Computed values

H5NaV in P4/nmm / GGA-PBE / energy of formation -0.08 eV/atom
BiO2Tl in P21/m / a fit to the RPA's screening (on r2SCAN's bands) / inverse range of the screening 1.23 Å⁻¹
CaMn4O5 in R-3m / r2SCAN+U / density 4.92 g/cm³ / energy above competing phases 17 meV/atom
Ba2FeO3Br in P4/nmm / r2SCAN+U / density 5.69 g/cm³
Au4EuGe2 in Cmmm / r²SCAN / largest atomic moment 6.82 μB / magnetisation 0.00 T / size of the spin polarisation at Fermi level 0.0 % / lead of parallel spins over the best other order -3 meV per magnetic atom
AuBr4CoSe2 in C2/c / r2SCAN+rVV10 / volume 25.9 Å³/atom
Hf2Rh2In in P4/mbm / r²SCAN / density 12.27 g/cm³ / energy above competing phases 22 meV/atom / cohesive energy 5.98 eV/atom / states at Fermi level 0.55 per eV per atom
CsTiCl3 in Cmcm / r2SCAN+rVV10 / calculated least direct gap 0.85 eV
YbLu2Te4 in Cmmm / r2SCAN+rVV10 / calculated band gap 0.00 eV
CaAl2 in P6/mmm / r²SCAN / shear modulus 41 GPa / Young's modulus 95 GPa; vs observed: CaAl2 (Fd-3m): Young's modulus 85.5 GPa (nanoindentation)
P4Br3Cl11 in R3 / r2SCAN+D4 / volume 30.4 Å³/atom
CoTeO3 in Pnma / r2SCAN+U / largest altermagnetic splitting 0.14 eV / mean altermagnetic splitting 0.024 eV / lead of the best altermagnetic order over the best other 0.3 meV per magnetic atom